Calculated properties

Heusler TiCo2Al in Fm-3m, Ir substituting for Co, 1 in 16 by PBEsol+DMFT => largest persistent d-electron local moment in the paramagnet 0.406 Bohr magnetons, largest instantaneous d-electron local moment 1.583 Bohr magnetons
2H-VSe2 in P63/mmc, sheet, 2 layers by PBEsol+DMFT => largest persistent d-electron local moment in the paramagnet 0.665 Bohr magnetons, largest instantaneous d-electron local moment 1.891 Bohr magnetons, mass enhancement factor 1.733
orthorhombic BiTiHf in Pnma, neutral Bi vacancy (VBi), supercell size: 24 atoms by r2SCAN => average DOS within approximately ±0.4 eV of the Fermi level 0.835 states/eV per atom
ilmenite-type SnZnO3, (0001) facet, 4.7 Å thick film by HSE06@PBE => calculated E_gap 4.20 eV [expt.: bulk SnZnO3 (R-3): optical gap 3.7 eV (at an unstated temperature, by optical absorption)]
orthorhombic Al3Mo4SiGe4 in Imm2 by r2SCAN => cell volume per atom 14.8 Å³ per atom
tetragonal Mo5Nb2Ti in I4/mmm by r2SCAN => average DOS within approximately ±0.4 eV of the Fermi level 0.776 states/eV per atom
Lu2Si2O7 in C2/m, Ta substituting for Lu, 12.5% Ta by r2SCAN => total magnetic moment per cell 2 Bohr magnetons, highest spin magnetic moment among all atomic sites 1.044 Bohr magnetons
tetragonal InFeZr2 in P4/mmm, (110) facet, 6.7 Å thick film by r2SCAN (remark: doubtful) => surface formation energy 1.53 J m⁻²
Zn4Pt2Ba, (100) thin film, slab thickness of about 8 Å, indexed in the ordered cell, Zn atoms nearest the surface replaced with Cd by HSEsol => WF 3.79 eV
Cu2InAlTe4 in I-4, (100) surface, 15.2 Å film by HISS+SOC => electron affinity (EA) 3.45 eV
double perovskite OsScCa2O6, (010) facet, 8.4 Å thick film by HSE06 (remark: not the ground state) => electron affinity (EA) 3.77 eV
cubic Ni2Nb in Fd-3m by r2SCAN => average DOS within approximately ±0.4 eV of the Fermi level 1.386 states/eV per atom